Calculated properties

| Compound | Symmetry | Functional | Remark | Volume [Å³/atom] | measured |
|---|---|---|---|---|---|
| In3 Sc1 Zr3 | P63/m | PET-MAD-S 1.6 (machine-learned potential) | - | 22.8 | - |
| TaNb3Ru | Cm | DFT-r2SCAN | - | 17.0 | - |
| Ag1 Ca1 Sr1 | C2/m | DFT-r2SCAN | - | 35.5 | - |
| Hg2 Se1 Te2 Zn1 | C2 | DFT-PBEsol | doubtful: it relaxed to a cell whose proportions differ from the given one's by over 8% | 27.1 | - |
| Cu1 In1 S2 | Pnma | DFT-PBEsol | - | 19.2 | Cu1 In1 S2 (I-42d): volume 21.20 Å³/atom (diffraction) |
| ordered Ta2Se1.5S1.5 | Pm | PET-OMat-S (machine-learned potential) | - | 19.3 | - |
| SrRu2Ge2 | I4/mmm | DFT-r2SCAN | - | 19.3 | - |
| Al1 Fe4 In1 Ti6 | I4/mmm | SevenNet-0 (machine-learned potential) | - | 14.9 | - |
| Ca6 Ga1 Zn1 | I4/mmm | DFT-PBEsol | - | 31.8 | - |
| Ag3 Au1 Sn1 | Cm | DFT-PBEsol | - | 17.9 | - |
| Mn1 S6 Ti2 | C2/m | r2SCAN+rVV10 | - | 19.0 | - |
| Ge1 O4 Ti1 | I41/a | MACE-MPA-0 (machine-learned potential) | - | 9.7 | - |
| Ca2 Ge1 O6 Ti1 | I4/m | DFT-HSE06 | - | 10.7 | - |
| Ta3WMo | C2/m | SevenNet-0 (machine-learned potential) | - | 17.3 | - |
| Cd1 Cu2 Ge1 Se2 Te2 | P1 | DFT-PBEsol | - | 25.2 | - |
| Li2O | P42/mnm | DFT-PBEsol | - | 9.4 | Li2O (Fm-3m): volume 8.19 Å³/atom (diffraction) |
| Al1 Lu1 Se1 Te3 Zn1 | P1 | DFT-PBEsol | - | 31.2 | - |
| Cs2CaZn2Se4 | C2/m | DFT-PBEsol | - | 28.6 | - |
| C1 Ge3 Si5 Sn1 | Cm | DFT-r2SCAN | - | 19.9 | - |
| Mn1 Ta2 W1 | Pmma | MACE-MPA-0 (machine-learned potential) | - | 15.9 | - |
| TiPd2O6 | P-31m | DFT-HSE06 | - | 10.2 | - |
| Cu1 F6 Mg1 Na1 | P312 | DFT-r2SCAN | - | 12.2 | - |
| Ca1 Hf2 Ir2 | I4/mmm | PET-OMat-S (machine-learned potential) | - | 22.3 | - |
| Mo1 Ti4 | I4/m | r2SCAN+D3(BJ)-ATM | - | 16.6 | - |